Computed values

[HSE06] SrSi7P10 (P1, #1): computed direct gap Eg^dir = 1.48 eV, computed band gap in the presence of spin-orbit coupling = 1.36 eV
[r²SCAN] Mo3Sb2O14 (P-1): density = 4.70 g/cc, energy relative to the most stable decomposition products = 40 meV/atom, cohesive energy (E_coh) = 5.04 eV/atom
[r²SCAN+rVV10] Bi2Cd3OF10 (P1): net magnetization = 0.00 μB/atom
[r²SCAN] Y6Al4Zr6N9 (P-3m1, #164): elastic shear modulus = 115 GPa, Young's modulus = 280 GPa
[r²SCAN] Pd4Pt4Bi (I4/mmm): bulk elastic modulus = 195 GPa
[r²SCAN] LiZr2N3 (R3m, #160), (0001) surface plane (remark: may be polar): surface energy γ = 0.97 J m-2
[r²SCAN] KZr14S12 (Cmmm, #65): elastic shear modulus = 30 GPa, Young's modulus = 79 GPa
[r²SCAN] Sc4VC4 (C2/m, #12): volume = 13.2 A^3/atom
[r²SCAN] Cu9Mg2InSn4Te16 (P-4, #81): elastic shear modulus = 20 GPa, Young's modulus = 54 GPa
[r²SCAN+D4] Te3S2O15 (P-1): volume = 12.4 A^3/atom
[r²SCAN] Ti3Ni12Sb (Im-3m, #229): density = 8.61 g/cc, energy relative to the most stable decomposition products = 26 meV/atom, cohesive energy (E_coh) = 4.88 eV/atom, electronic DOS g(EF) = 0.45 per eV per atom
[HSE06] Cs8PdI6 (Fm-3m, #225): computed bandgap energy = 1.77 eV
[HSE06] LaInBiN (R3m): net magnetization = 0.00 μB/atom
[GGA-PBEsol] La4NiBi2 (I-42d, #122), (001) surface plane, without spin polarization (remark: perhaps lowered by a distortion): surface energy γ = 0.85 J m-2
[r²SCAN+rVV10] Cs4Zr15C12S6 (P-3), (0001) surface: work function φ = 2.06 eV
[r²SCAN's bands with HSE06's correction to the gap (with spin-orbit coupling)] ordered In0.5Ga0.5N (P-4m2, #115), temperature: 300, carriers: electrons, doping: 19: computed band gap in the presence of spin-orbit coupling = 1.12 eV; vs measured: In0.5Ga0.5N (alloy, wurtzite, P63mc): band gap 1.75 eV (film, 295 K, optical absorption)
[PBEsol ΔSCF, scaled to measurement] Rb2Y3BO4N2 (R-3m, #166): estimated energy of the first Ce³⁺ 4f–5d absorption band = 2.35 eV
[r²SCAN] BiZr8Te15 (C2/m, #12): volume = 31.9 A^3/atom
[r²SCAN+U] ordered W0.5Mo0.5O3 (P2_1, #4), (102) surface plane: surface energy γ = 0.42 J m-2
[r²SCAN] Pt7Ge (I4mm, #107): heat of formation = -0.15 eV/atom
[r²SCAN] Ni7CoNSe15 (Cm, #8): net magnetization = 0.00 μB/atom
[r²SCAN] SrCu9Al4 (I4/mcm), (110) surface: work function φ = 3.25 eV
[HSE06] SrCu2O2 (I4_1/amd, #141): computed direct gap Eg^dir = 3.12 eV, computed band gap in the presence of spin-orbit coupling = 3.08 eV; vs measured: band gap 3.3 eV, band gap 3.3 eV (298 K)
[r²SCAN+rVV10] PbHg3In2Te8 (P-4, #81): heat of formation = -0.24 eV/atom